r2SCAN+rVV10 gives LiBa(CO3)F [#174] a volume of 13 Å^3/atom. r2SCAN+rVV10 predicts that Cs3VS4 [#62] has a theoretical EP at the smallest direct gap of 0.00 eV. r2SCAN predicts that LiIn2 [#63] has a formation enthalpy of -0.2 eV per atom. Boltzmann equation in PET-MAD, on a structure that the potential relaxed and DFT didn't gives Li3SrCuN2 [#47] (temperature: 300) a coherence fraction κC/κL at 300 K (MLIP, BTE) of 6 %, a fractional four-phonon scattering rate Γ4/Γ_tot of heat-carrying phonons at 300 K from the Boltzmann transport equation (BTE) using an ML interatomic potential of 9 % and a phonon mean free path at 50% cumulative lattice thermal conductivity at 300 K (BTE, machine-learning potential) of 13.5 nm. r2SCAN with spin-orbit coupling, by independent particles and with the shift to HSE06's gap, at 589 nm predicts that CsYCdSe3 [#63] (gap: HSE06, wavelength: 589, thickness: 500) has a n(589 nm) with SOC (for ħω < direct Eg) of 2.42 and a refractive-index anisotropy Δn at 589 nm (when below the direct energy gap, including spin-orbit effects) of 0.168. r2SCAN with independent particles and HSE06's gap, where absorption reaches 1 per μm predicts that YInSe2 [#166] (gap: HSE06, wavelength: 589, thickness: 500) (remark: by direct transitions alone, 1.02 eV above the indirect gap) has a photon energy at which the absorption coefficient reaches 1 μm⁻¹ of 2.27 eV. As measured, Rb2O (Fm-3m) has a density of 4 g/cm³ and a cohesive energy of 179.8 kcal/mol (experimental atomization energy per formula unit). r2SCAN+rVV10 predicts that antifluorite Rb2O has a D_calc of 4.14 g/cm^3, a ΔE vs. competing phases of -153 meV atom⁻¹ and a cohesive energy of the solid of 2.63 eV per atom. r2SCAN+rVV10, averaged at 300 K gives MnCl3 [#146] an avg. mh* of 22.67 mₑ. r2SCAN+U predicts that Li2CoIO6 [R-3] (no spin) has a D_calc of 5.29 g/cm^3. r2SCAN gives Sn2SCl2 [#43] a theoretical smallest direct band-gap energy Eg,dir of 1.83 eV. r2SCAN+rVV10 gives BaSrCaO3 [#156] a theoretical smallest direct band-gap energy Eg,dir of 3.09 eV. In experiments on ErOCl (R-3m), the formation enthalpy is -1003 kJ/mol (powder, 298 K, oxide melt drop solution calorimetry). r2SCAN+rVV10 predicts that ErOCl [R-3m] has a formation enthalpy of -3.6 eV per atom. r2SCAN gives Ag2HgI4 [P21] a formation enthalpy of -0.3 eV per atom. r2SCAN predicts that MgAl2Te2S2 [#164] has a D_calc of 3.50 g/cm^3, a ΔE vs. competing phases of 5 meV atom⁻¹ and a cohesive energy of the solid of 3.82 eV per atom. linear response in PBEsol predicts that LiMgPtSi [#216] has a λep of 0.52. PBEsol predicts that BaCoPtGe2 [#119] has a D_calc of 8.83 g/cm^3 and a total DOS at the Fermi energy of 0.57 per eV per atom. r2SCAN+rVV10 predicts that KCuZnS2 [#119] has a lowest optical phonon frequency of 74 cm^-1, an ω_max(Γ) with LO–TO splitting of 300 cm^-1 and a frequency of Cu vibrating in phase with its periodic images of 103 cm^-1. r2SCAN predicts that Y3Ru2Ge3 [#63] has a vF of 3.02 10⁵ m/s. r2SCAN gives PdCu2H2 [#164] a formation enthalpy of 0.1 eV per atom. HSE06 gives SnGeCl2F2 [#4] a theoretical smallest direct band-gap energy Eg,dir of 4.61 eV. r2SCAN gives Pd4PtGaAs [P4/mmm] a D_calc of 11.74 g/cm^3, a ΔE vs. competing phases of 2 meV atom⁻¹, a cohesive energy of the solid of 4.46 eV per atom and a total DOS at the Fermi energy of 0.11 per eV per atom. r2SCAN gives CaGeSb2 [#123] a spectral width of the hyperbolic region of 0.00 eV, a metric chroma (C*) of 3, a CIELAB L* of 91, an a* (CIE 1976 L*a*b*) of 0.00, a b* of 3 and a minimum plasma energy over polarizations of 6.26 eV. r2SCAN+rVV10 gives Na3AuSe2 [#167] a D_calc of 4.65 g/cm^3, a ΔE vs. competing phases of -31 meV atom⁻¹ and a cohesive energy of the solid of 3.10 eV per atom. G0W0@r2SCAN (with r2SCAN's spin-orbit coupling added) gives Na2Pb2O3 [#12] a theoretical minimum direct band gap (G0W0+SOC) of 4.04 eV and a theoretical minimum direct gap minus fundamental gap from G0W0 with spin-orbit coupling of 0.19 eV. r2SCAN, for the best-conducting or the mean polarisation predicts that BaCaCu2Si2 [#164] has a lowest plasmon resonance energy (max-conductivity or avg. polarization) of 3.00 eV. a constant relaxation time in r2SCAN with spin-orbit coupling gives CaCl2-type PtO2 (temperature: 600) an intrinsic (undoped) thermoelectric power at 600 K of 15 μV/K. r2SCAN+rVV10 predicts that MgGa2P4 [I-42m] has a D_calc of 3.34 g/cm^3, a ΔE vs. competing phases of 297 meV atom⁻¹ and a cohesive energy of the solid of 3.38 eV per atom. r2SCAN gives O3-type NaCrS2 a theoretical band gap of 1.8 eV. r2SCAN, of the electrons alone, at long wavelengths gives NbO2(ClO2) [#5] a linear birefringence of 0.216 and a refractive index (RI) of 2.134. r2SCAN gives BiAuO2 [#11] (remark: without LO-TO splitting) a highest-frequency Γ mode without LO–TO splitting of 611 cm^-1. r2SCAN predicts that BeB2 [Cmcm] has a volume of 8 Å^3/atom. r2SCAN predicts that CuSi2P3 [#44] has a D_calc of 3.30 g/cm^3, a ΔE vs. competing phases of 5 meV atom⁻¹ and a cohesive energy of the solid of 4.17 eV per atom.